1. InGaAlN3 (P3m1): BLYP average electron effective mass 0.15 m_e
2. Cs2KRbSe2 (P-4m2): HSE03+SOC (remark: doubtful) hole eff. mass (directional harmonic avg.) 2.752 m_e
3. Mg4Rh3Ir (R-3m): DFT-LDA calculated Eg 0.00 eV
4. MgHf2Sn (P4/mmm): PET-OMAD-S (machine-learned potential) C44 72.91 GPa, Voigt-Reuss-Hill Poisson ratio ν_VRH 0.313, aggregate compressional wave velocity VP 3.696 km/s, transverse sound velocity vt of the polycrystalline aggregate 1.928 km/s, ΘD (elastic) 234.4 K
5. Fe3Pt3Sb2As (P-6), in the unit cell of Fe3Ni3Sb2As: optB88-vdW mean density of states in a window of roughly ±0.2 eV centred on EF 0.659 states/eV per atom, spin polarization near the Fermi level -40.14 %, largest local spin magnetic moment μ_spin 2.202 μB
6. NaLi3HfS4 (P-43m): MACE-MPA-0 (machine-learned potential) bulk modulus 25 GPa
7. ordered Mg0.25Zn0.75O (Cmmm), -0.8% [100] uniaxial strain: hybrid DFT (HSE06) calculated Eg 3.17 eV [experiment: Mg0.25Zn0.75O (alloy, wurtzite, P63mc): band gap = 3.8 eV (film, 300 K, optical absorption)]
8. HfGeO4 (Pmn21): PET-OMat-S (machine-learned potential) bulk modulus 207 GPa [experiment: HfGeO4 (I41/a): bulk modulus = 242 GPa]